{"compound": "triclinic CaLi3SbO5", "space_group": "P-1", "method": "r²SCAN, harmonic", "minimum optical phonon frequency at q = 0 (r2SCAN, imaginary given as negative) [cm⁻¹]": 47, "largest vibrational wavenumber at the Brillouin-zone centre (r2SCAN, LO shift omitted) [cm⁻¹]": 655, "lowest cell-doubling phonon frequency (r2SCAN, negative if imaginary) [cm⁻¹]": -49, "largest-magnitude imaginary frequency in the r2SCAN phonon spectrum (shown as negative, 0 if none) [cm⁻¹]": -49, "r²SCAN maximum phonon frequency ω_max [cm⁻¹]": 713}
{"compound": "tetragonal Al3AuLa", "space_group": "I4mm", "system": "element: Au", "method": "r²SCAN, harmonic", "minimum optical phonon frequency at q = 0 (r2SCAN, imaginary given as negative) [cm⁻¹]": 83, "largest vibrational wavenumber at the Brillouin-zone centre (r2SCAN, LO shift omitted) [cm⁻¹]": 343, "lowest cell-doubling phonon frequency (r2SCAN, negative if imaginary) [cm⁻¹]": 59, "largest-magnitude imaginary frequency in the r2SCAN phonon spectrum (shown as negative, 0 if none) [cm⁻¹]": 0, "r²SCAN maximum phonon frequency ω_max [cm⁻¹]": 344, "mean vibrational frequency from the r²SCAN functional [cm⁻¹]": 191}
{"compound": "tetragonal WZr2N2", "space_group": "P4/nmm", "method": "r²SCAN, harmonic", "minimum optical phonon frequency at q = 0 (r2SCAN, imaginary given as negative) [cm⁻¹]": 88, "largest vibrational wavenumber at the Brillouin-zone centre (r2SCAN, LO shift omitted) [cm⁻¹]": 606, "lowest cell-doubling phonon frequency (r2SCAN, negative if imaginary) [cm⁻¹]": 44, "largest-magnitude imaginary frequency in the r2SCAN phonon spectrum (shown as negative, 0 if none) [cm⁻¹]": 0, "r²SCAN maximum phonon frequency ω_max [cm⁻¹]": 608, "mean vibrational frequency from the r²SCAN functional [cm⁻¹]": 314}
{"compound": "orthorhombic Rb4O", "space_group": "Cmmm", "method": "r²SCAN+rVV10, harmonic", "minimum optical phonon frequency at q = 0 (r2SCAN, imaginary given as negative) [cm⁻¹]": 8, "largest vibrational wavenumber at the Brillouin-zone centre (r2SCAN, LO shift omitted) [cm⁻¹]": 250, "lowest cell-doubling phonon frequency (r2SCAN, negative if imaginary) [cm⁻¹]": 5, "largest-magnitude imaginary frequency in the r2SCAN phonon spectrum (shown as negative, 0 if none) [cm⁻¹]": 0, "r²SCAN maximum phonon frequency ω_max [cm⁻¹]": 250, "mean vibrational frequency from the r²SCAN functional [cm⁻¹]": 88}
{"compound": "triclinic Ti3Tb4O12", "space_group": "P-1", "method": "r²SCAN, harmonic", "minimum optical phonon frequency at q = 0 (r2SCAN, imaginary given as negative) [cm⁻¹]": 43, "largest vibrational wavenumber at the Brillouin-zone centre (r2SCAN, LO shift omitted) [cm⁻¹]": 779, "lowest cell-doubling phonon frequency (r2SCAN, negative if imaginary) [cm⁻¹]": -18, "largest-magnitude imaginary frequency in the r2SCAN phonon spectrum (shown as negative, 0 if none) [cm⁻¹]": -18, "r²SCAN maximum phonon frequency ω_max [cm⁻¹]": 779}
{"compound": "Fe7Ga4Al20", "space_group": "Pm-3", "method": "r²SCAN, harmonic", "minimum optical phonon frequency at q = 0 (r2SCAN, imaginary given as negative) [cm⁻¹]": 50, "largest vibrational wavenumber at the Brillouin-zone centre (r2SCAN, LO shift omitted) [cm⁻¹]": 452, "lowest cell-doubling phonon frequency (r2SCAN, negative if imaginary) [cm⁻¹]": 46, "largest-magnitude imaginary frequency in the r2SCAN phonon spectrum (shown as negative, 0 if none) [cm⁻¹]": 0, "r²SCAN maximum phonon frequency ω_max [cm⁻¹]": 480, "mean vibrational frequency from the r²SCAN functional [cm⁻¹]": 257}
{"compound": "tetragonal In2Be3Te4", "space_group": "I-4m2", "method": "r²SCAN, harmonic", "minimum optical phonon frequency at q = 0 (r2SCAN, imaginary given as negative) [cm⁻¹]": 42, "largest vibrational wavenumber at the Brillouin-zone centre (r2SCAN, LO shift omitted) [cm⁻¹]": 513, "lowest cell-doubling phonon frequency (r2SCAN, negative if imaginary) [cm⁻¹]": 19, "largest-magnitude imaginary frequency in the r2SCAN phonon spectrum (shown as negative, 0 if none) [cm⁻¹]": 0, "largest phonon wavenumber at the r2SCAN level [cm⁻¹]": 513, "mean vibrational frequency from the r²SCAN functional [cm⁻¹]": 208}
{"compound": "triclinic Re2Mo10ThPbSe6S10", "space_group": "P-1", "system": "element: Th", "method": "r²SCAN, harmonic", "minimum optical phonon frequency at q = 0 (r2SCAN, imaginary given as negative) [cm⁻¹]": 23, "largest vibrational wavenumber at the Brillouin-zone centre (r2SCAN, LO shift omitted) [cm⁻¹]": 448, "lowest cell-doubling phonon frequency (r2SCAN, negative if imaginary) [cm⁻¹]": 19, "largest-magnitude imaginary frequency in the r2SCAN phonon spectrum (shown as negative, 0 if none) [cm⁻¹]": 0, "r²SCAN maximum phonon frequency ω_max [cm⁻¹]": 450, "mean vibrational frequency from the r²SCAN functional [cm⁻¹]": 224}
{"compound": "Al2MgO4 spinel", "method": "r²SCAN, harmonic", "minimum optical phonon frequency at q = 0 (r2SCAN, imaginary given as negative) [cm⁻¹]": 266, "largest vibrational wavenumber at the Brillouin-zone centre (r2SCAN, LO shift omitted) [cm⁻¹]": 769, "lowest cell-doubling phonon frequency (r2SCAN, negative if imaginary) [cm⁻¹]": 143, "largest-magnitude imaginary frequency in the r2SCAN phonon spectrum (shown as negative, 0 if none) [cm⁻¹]": 0, "r²SCAN maximum phonon frequency ω_max [cm⁻¹]": 855, "mean vibrational frequency from the r²SCAN functional [cm⁻¹]": 473, "experimental value": "highest zone-centre phonon 768 cm⁻¹ (cubic spinel, single crystal, confocal Raman)"}
{"compound": "RaRuO4", "space_group": "Pnma", "method": "harmonic phonons (r²SCAN, with PBEsol+U's Born charges)", "minimum optical phonon frequency at q = 0 (r2SCAN, imaginary given as negative) [cm⁻¹]": -54, "largest vibrational wavenumber at the Brillouin-zone centre (r2SCAN, LO shift omitted) [cm⁻¹]": 860, "lowest cell-doubling phonon frequency (r2SCAN, negative if imaginary) [cm⁻¹]": -44, "largest-magnitude imaginary frequency in the r2SCAN phonon spectrum (shown as negative, 0 if none) [cm⁻¹]": -54, "r²SCAN maximum phonon frequency ω_max [cm⁻¹]": 866}
{"compound": "tetragonal Ni2PaDyB8", "space_group": "I4/mmm", "method": "r²SCAN, harmonic", "minimum optical phonon frequency at q = 0 (r2SCAN, imaginary given as negative) [cm⁻¹]": 111, "largest vibrational wavenumber at the Brillouin-zone centre (r2SCAN, LO shift omitted) [cm⁻¹]": 1122, "lowest cell-doubling phonon frequency (r2SCAN, negative if imaginary) [cm⁻¹]": 94, "largest-magnitude imaginary frequency in the r2SCAN phonon spectrum (shown as negative, 0 if none) [cm⁻¹]": 0, "r²SCAN maximum phonon frequency ω_max [cm⁻¹]": 1122, "mean vibrational frequency from the r²SCAN functional [cm⁻¹]": 470}
{"compound": "CsK2As", "space_group": "Fm-3m", "method": "r²SCAN+rVV10, harmonic", "minimum optical phonon frequency at q = 0 (r2SCAN, imaginary given as negative) [cm⁻¹]": 62, "largest vibrational wavenumber at the Brillouin-zone centre (r2SCAN, LO shift omitted) [cm⁻¹]": 122, "lowest cell-doubling phonon frequency (r2SCAN, negative if imaginary) [cm⁻¹]": 16, "largest-magnitude imaginary frequency in the r2SCAN phonon spectrum (shown as negative, 0 if none) [cm⁻¹]": 0, "r²SCAN maximum phonon frequency ω_max [cm⁻¹]": 144, "mean vibrational frequency from the r²SCAN functional [cm⁻¹]": 87}
{"compound": "rhombohedral PdAs2Te2", "space_group": "R-3m", "method": "r²SCAN+rVV10, harmonic", "minimum optical phonon frequency at q = 0 (r2SCAN, imaginary given as negative) [cm⁻¹]": 57, "largest vibrational wavenumber at the Brillouin-zone centre (r2SCAN, LO shift omitted) [cm⁻¹]": 219, "lowest cell-doubling phonon frequency (r2SCAN, negative if imaginary) [cm⁻¹]": 28, "largest-magnitude imaginary frequency in the r2SCAN phonon spectrum (shown as negative, 0 if none) [cm⁻¹]": 0, "r²SCAN maximum phonon frequency ω_max [cm⁻¹]": 224, "mean vibrational frequency from the r²SCAN functional [cm⁻¹]": 126}
{"compound": "Hf3TaWReB4", "space_group": "Pm", "method": "r²SCAN, harmonic", "minimum optical phonon frequency at q = 0 (r2SCAN, imaginary given as negative) [cm⁻¹]": 126, "largest vibrational wavenumber at the Brillouin-zone centre (r2SCAN, LO shift omitted) [cm⁻¹]": 635, "lowest cell-doubling phonon frequency (r2SCAN, negative if imaginary) [cm⁻¹]": 87, "largest-magnitude imaginary frequency in the r2SCAN phonon spectrum (shown as negative, 0 if none) [cm⁻¹]": 0, "r²SCAN maximum phonon frequency ω_max [cm⁻¹]": 637, "mean vibrational frequency from the r²SCAN functional [cm⁻¹]": 311}
{"compound": "orthorhombic CoTaSi", "space_group": "Pnma", "method": "r²SCAN, harmonic", "minimum optical phonon frequency at q = 0 (r2SCAN, imaginary given as negative) [cm⁻¹]": 116, "largest vibrational wavenumber at the Brillouin-zone centre (r2SCAN, LO shift omitted) [cm⁻¹]": 454, "lowest cell-doubling phonon frequency (r2SCAN, negative if imaginary) [cm⁻¹]": 82, "largest-magnitude imaginary frequency in the r2SCAN phonon spectrum (shown as negative, 0 if none) [cm⁻¹]": 0, "r²SCAN maximum phonon frequency ω_max [cm⁻¹]": 462, "mean vibrational frequency from the r²SCAN functional [cm⁻¹]": 261}
{"compound": "ThTiO4", "space_group": "I41/a", "method": "r²SCAN, harmonic", "minimum optical phonon frequency at q = 0 (r2SCAN, imaginary given as negative) [cm⁻¹]": 112, "largest vibrational wavenumber at the Brillouin-zone centre (r2SCAN, LO shift omitted) [cm⁻¹]": 755, "lowest cell-doubling phonon frequency (r2SCAN, negative if imaginary) [cm⁻¹]": 55, "largest-magnitude imaginary frequency in the r2SCAN phonon spectrum (shown as negative, 0 if none) [cm⁻¹]": 0, "r²SCAN maximum phonon frequency ω_max [cm⁻¹]": 812, "mean vibrational frequency from the r²SCAN functional [cm⁻¹]": 345}
{"compound": "orthorhombic AcHO", "space_group": "Pnma", "method": "r²SCAN, harmonic", "minimum optical phonon frequency at q = 0 (r2SCAN, imaginary given as negative) [cm⁻¹]": 62, "largest vibrational wavenumber at the Brillouin-zone centre (r2SCAN, LO shift omitted) [cm⁻¹]": 900, "lowest cell-doubling phonon frequency (r2SCAN, negative if imaginary) [cm⁻¹]": 44, "largest-magnitude imaginary frequency in the r2SCAN phonon spectrum (shown as negative, 0 if none) [cm⁻¹]": 0, "r²SCAN maximum phonon frequency ω_max [cm⁻¹]": 948, "mean vibrational frequency from the r²SCAN functional [cm⁻¹]": 386}
{"compound": "trigonal Ga3Ni2", "space_group": "P-3m1", "system": "element: Ni", "method": "r²SCAN, harmonic", "minimum optical phonon frequency at q = 0 (r2SCAN, imaginary given as negative) [cm⁻¹]": 132, "largest vibrational wavenumber at the Brillouin-zone centre (r2SCAN, LO shift omitted) [cm⁻¹]": 275, "lowest cell-doubling phonon frequency (r2SCAN, negative if imaginary) [cm⁻¹]": 79, "largest-magnitude imaginary frequency in the r2SCAN phonon spectrum (shown as negative, 0 if none) [cm⁻¹]": 0, "r²SCAN maximum phonon frequency ω_max [cm⁻¹]": 286, "mean vibrational frequency from the r²SCAN functional [cm⁻¹]": 177}
{"compound": "tetragonal SiF4", "space_group": "I4/mmm", "method": "r²SCAN+rVV10, harmonic", "minimum optical phonon frequency at q = 0 (r2SCAN, imaginary given as negative) [cm⁻¹]": 167, "largest vibrational wavenumber at the Brillouin-zone centre (r2SCAN, LO shift omitted) [cm⁻¹]": 1017, "lowest cell-doubling phonon frequency (r2SCAN, negative if imaginary) [cm⁻¹]": -61, "largest-magnitude imaginary frequency in the r2SCAN phonon spectrum (shown as negative, 0 if none) [cm⁻¹]": -61, "r²SCAN maximum phonon frequency ω_max [cm⁻¹]": 1123}
{"compound": "tetragonal MgAg2GeS4", "space_group": "I-42m", "method": "r²SCAN, harmonic", "minimum optical phonon frequency at q = 0 (r2SCAN, imaginary given as negative) [cm⁻¹]": 50, "largest vibrational wavenumber at the Brillouin-zone centre (r2SCAN, LO shift omitted) [cm⁻¹]": 370, "lowest cell-doubling phonon frequency (r2SCAN, negative if imaginary) [cm⁻¹]": 29, "largest-magnitude imaginary frequency in the r2SCAN phonon spectrum (shown as negative, 0 if none) [cm⁻¹]": 0, "r²SCAN maximum phonon frequency ω_max [cm⁻¹]": 406, "mean vibrational frequency from the r²SCAN functional [cm⁻¹]": 198}
{"compound": "Tl3In3Se2S4", "space_group": "C2/m", "method": "r²SCAN, harmonic", "minimum optical phonon frequency at q = 0 (r2SCAN, imaginary given as negative) [cm⁻¹]": 23, "largest vibrational wavenumber at the Brillouin-zone centre (r2SCAN, LO shift omitted) [cm⁻¹]": 268, "lowest cell-doubling phonon frequency (r2SCAN, negative if imaginary) [cm⁻¹]": 21, "largest-magnitude imaginary frequency in the r2SCAN phonon spectrum (shown as negative, 0 if none) [cm⁻¹]": 0, "r²SCAN maximum phonon frequency ω_max [cm⁻¹]": 269, "mean vibrational frequency from the r²SCAN functional [cm⁻¹]": 126}
{"compound": "hexagonal Hg5Pd3Na", "space_group": "P6/mmm", "system": "element: Na", "method": "r²SCAN, harmonic", "minimum optical phonon frequency at q = 0 (r2SCAN, imaginary given as negative) [cm⁻¹]": 33, "largest vibrational wavenumber at the Brillouin-zone centre (r2SCAN, LO shift omitted) [cm⁻¹]": 212, "lowest cell-doubling phonon frequency (r2SCAN, negative if imaginary) [cm⁻¹]": 9, "largest-magnitude imaginary frequency in the r2SCAN phonon spectrum (shown as negative, 0 if none) [cm⁻¹]": 0, "r²SCAN maximum phonon frequency ω_max [cm⁻¹]": 212, "mean vibrational frequency from the r²SCAN functional [cm⁻¹]": 88}
{"compound": "tetragonal InBeCdAgTe4", "space_group": "I-4", "method": "r²SCAN, harmonic", "minimum optical phonon frequency at q = 0 (r2SCAN, imaginary given as negative) [cm⁻¹]": 43, "largest vibrational wavenumber at the Brillouin-zone centre (r2SCAN, LO shift omitted) [cm⁻¹]": 425, "lowest cell-doubling phonon frequency (r2SCAN, negative if imaginary) [cm⁻¹]": 30, "largest-magnitude imaginary frequency in the r2SCAN phonon spectrum (shown as negative, 0 if none) [cm⁻¹]": 0, "largest phonon wavenumber at the r2SCAN level [cm⁻¹]": 433, "mean vibrational frequency from the r²SCAN functional [cm⁻¹]": 139}
{"compound": "tetragonal Mo2Ta", "space_group": "I4/mmm", "method": "r²SCAN, harmonic", "minimum optical phonon frequency at q = 0 (r2SCAN, imaginary given as negative) [cm⁻¹]": 167, "largest vibrational wavenumber at the Brillouin-zone centre (r2SCAN, LO shift omitted) [cm⁻¹]": 282, "lowest cell-doubling phonon frequency (r2SCAN, negative if imaginary) [cm⁻¹]": 85, "largest-magnitude imaginary frequency in the r2SCAN phonon spectrum (shown as negative, 0 if none) [cm⁻¹]": 0, "r²SCAN maximum phonon frequency ω_max [cm⁻¹]": 282, "mean vibrational frequency from the r²SCAN functional [cm⁻¹]": 189}